Within PBE, TaNb2VC2 in #8 is found to have an enthalpy of formation of -0.54 eV per atom.
Zn2InAl3O8 in #166 was studied in PBE+D3(BJ), where its average electron effective mass equals 0.30 m_0.
GeSi2O6 in #21 (+2.4% biaxial strain parallel to (100)) was studied in PBEsol (remark: doubtful), where its hole effective mass mh* harmonically averaged over directions equals 2.696 m_0.
NiPt in #166 (P = 1.5 GPa) was studied in MEAM (force field), where its atomic volume equals 13.1 Å³ per atom.
InGa2Al3P6 in #6 was studied in PBEsol, where its atomic volume equals 21.1 Å³ per atom.
WGeO4 in Pnna was studied in HSE06@PBE, where its calculated minimum direct energy gap equals 2.359 eV.
Within PBEsol, ordered In0.75Ga0.25Sb in #215 is found to have an atomic volume of 33.0 Å³ per atom.
When Ta2O5 (Amm2) is measured, the band gap is 4.0 eV (powder, diffuse reflectance). tantalum pentoxide in #25 was studied in PBEsol, where its calculated minimum direct energy gap equals 2.671 eV.
Measurements on SnTe (Fm-3m) find a volume of 31.55 Å³/atom (diffraction). Within WC, rock-salt tin telluride is found to have an atomic volume of 31.0 Å³ per atom.
Within LDA, CuAsCl4 in #12 (remark: without LO-TO splitting) is found to have a maximum zone-center phonon frequency (no LO-TO splitting) of 298 1/cm.
SrCaTi2O6 in #123 was studied in PBE, where its calculated minimum direct energy gap equals 2.148 eV.
Within PBE, Ba4GaTaO8 in #12 (uniaxially strained by +1.2% along [100]) is found to have a calculated minimum direct energy gap of 3.300 eV.
ZrGe3O8 in C222 (-3% biaxial strain in the (100) plane, other dimensions held) was studied in PBEsol, where its average electron effective mass equals 0.43 m_0.
Within AM05, silver chloride in #186 (remark: doubtful: it includes the strain energy of another functional's geometry) is found to have an energy difference ΔE vs. the rock salt (B1) structure of -28.66 meV/atom.
NaBrF2 in #166 was studied in PBE+SOC, where its atomic volume equals 19.5 Å³ per atom.
AgZn in #187 was studied in PBEsol, where its electronic density of states near the Fermi level (within about 0.2 eV) equals 0.302 states/eV per atom, its average Fermi velocity equals 11.62 10⁵ m/s, its modulus of rigidity (Hill average) equals 35.58 GPa, its polycrystalline Young's modulus (Hill) equals 96.25 GPa, its ΔE relative to the CsCl-type structure equals 11.51 meV/atom and its Poisson's ratio (Voigt–Reuss–Hill average) equals 0.353.
Within PBE, ordered WGe0.2Si1.8 in #42 (-2% biaxial strain parallel to (001)) is found to have a distance from Si to its farthest first-shell neighbor of 2.691 Å and a lattice strain Δd/d0 of the (001) planes of 0.819 %.
Within PET-OMat-S (machine-learned potential), InPb in Pm-3m (on the lattice of LiPb) is found to have a bulk elastic modulus of 121 GPa.
CsMnBO3 in #198 was studied in r2SCAN, where its total magnetic moment per atom equals 0.00 μB/atom.
K3TaO8 in I-42m (+0.75% biaxial strain in the (001) plane) was studied in HSE06@PBE, where its calculated band gap Eg equals 5.61 eV.
Within rVV10, a sheet of BiSbSeTe2 is found to have an average electron effective mass of 0.09 m_0.
Within PBEsol, ordered In0.75Ga0.25S in #121 is found to have a mass density of 4.847 g cm⁻³, an average nearest-neighbor distance of 2.541 Å, an a-axis length of 7.672 Å, a unit cell dimension c of 6.315 Å and a ⟨d⟩ from the S site to its 2 NNs of 2.395 Å.
Within MACE-MPA-0 (machine-learned potential), SnSrNb2O6 in #123 is found to have an enthalpy of formation of -2.46 eV per atom.
TaSiC2 in #160 was studied in r2SCAN (remark: without LO-TO splitting), where its maximum zone-center phonon frequency (no LO-TO splitting) equals 730 1/cm.
Within HSE06@PBE, Na2Ba2H3F3 in #115 (P = 3 GPa) is found to have a calculated minimum direct energy gap of 4.810 eV.
Within HSE06@PBE, YLuSi2O7 in #5 is found to have a calculated band gap Eg of 6.69 eV.
Within r2SCAN, Sc3Ga2AlN6 in #8 is found to have an average electron effective mass of 0.35 m_0.
AuAg9In2 in #65 (P = 12 GPa) was studied in LDA, where its electronic density of states near the Fermi level (within about 0.4 eV) equals 0.276 states/eV per atom.
Within PBE, AgCaAlAs2 in #47 is found to have an enthalpy of formation of -0.14 eV per atom.
Experimentally, CdTe (F-43m) has a bulk modulus of 42.9 GPa. Within r2SCAN+D4, cadmium telluride is found to have a bulk elastic modulus of 42 GPa.
Within GFN1-xTB (tight binding), TiPt2Se6 in #164 (+2.4% biaxial strain parallel to (0001)) is found to have an atomic volume of 19.1 Å³ per atom.
WSbI in #187 was studied in MACE-MPA-0 (machine-learned potential) (remark: doubtful: it includes the strain energy of another functional's geometry), where its enthalpy of formation equals 0.52 eV per atom.